First-principles data

According to rSCAN, Nb3TaCN3 in Pmm2 (on the lattice of Nb3VCN3) has a calculated bandgap energy of 0.00 eV. According to DFT (PBEsol), cubic perovskite ScLaO3 has a crystal density of 5.888 g/cm^3, an average distance from each atom to its closest neighbor of 2.181 angstrom, a lattice parameter a of 4.029 angstrom and a mean La-site bond distance (CN = 12) of 2.849 angstrom. Experiment gives ScLaO3 (perovskite, Pnma) a density of 5.786 g/cm³ (from unit-cell volume). At the DFT-LDA level, tetragonal ZrOS shows a calculated lowest direct band-gap energy E_dir of 0.717 eV. According to MACE-MPA-0 (machine-learned potential), W4Ti3 in I4mm, no. 107 (remark: without LO-TO splitting) has a highest optical phonon frequency at Γ of 234 1/cm. At the optB88-vdW level, HgZn3S3Se in P3m1, no. 156 (ε_[1-100] = +2%, uniaxial) shows a harmonic average of the effective mass of holes over crystal directions of 0.366 m_0. According to PBE0, matlockite-type PbFI has a calculated bandgap energy of 3.83 eV. At the LAK level, TaNbC2 in C2/m, no. 12 (in the TaWC2 lattice) shows a N(E) within ~0.4 eV of EF of 0.312 states/eV per atom. According to PBE+D3(BJ), InGa3Te2Se2 in P3m1 (+2% biaxial strain in the (0001) plane, other dimensions held) has a calculated lowest direct band-gap energy E_dir of 0.217 eV. According to rev-vdW-DF2, MgSn3O4 in Amm2, no. 38 has a cell volume per atom of 17.8 Å³ per atom. According to SevenNet-l3i5 (machine-learned potential), Ta in Im-3m (+1.6% uniaxial strain along [110]) has a cell volume per atom of 18.4 Å³ per atom. Measurements on unstrained Ta (Im-3m) find a volume of 18.06 Å³/atom (diffraction). At the DFT (PBEsol) level, In in Pm-3m, no. 221 (remark: doubtful) shows a ⟨vF⟩ of 13.88 10⁵ m/s. According to DFT (PBE), Be2YN2Cl in P-6m2, no. 187 ((0001) in-plane biaxial strain of +1.6%) has a lattice parameter a of 3.174 angstrom, a c of 8.418 angstrom, a crystal density of 3.853 g/cm^3, an average distance from each atom to its closest neighbor of 2.034 angstrom, a shortest Y–X distance (X in the first shell) of 2.389 angstrom and a maximum distance from Y to its first-shell neighbors of 2.389 angstrom. According to rev-vdW-DF2, CaGeCl4 in P4/nmm, no. 129 has a cell volume per atom of 24.0 Å³ per atom. According to DFT (r2SCAN), PbCdSSe in P3m1, no. 156 (ε_[11-20] = +0.5%, uniaxial) has a lattice parameter a of 4.062 angstrom, a c of 6.990 angstrom, a crystal density of 7.134 g/cm^3, an average distance from each atom to its closest neighbor of 2.849 angstrom, a shortest S–X distance (X in the first shell) of 2.742 angstrom and a maximum distance from S to its first-shell neighbors of 3.058 angstrom. According to DFT (r2SCAN), NiO in Fm-3m (remark: not the ground state) has a Debye characteristic temperature from elastic data of 608.6 K. Measurements on it find a Debye temperature of 595 K (NaCl structure, calorimetric). According to DFT (PBEsol), LaCuOS in P4/nmm, no. 129 (ε_[110] = -3%, uniaxial) has a cell volume per atom of 16.1 Å³ per atom. Measurements on unstrained LaCuOS (P4/nmm) find a volume of 17.00 Å³/atom (diffraction).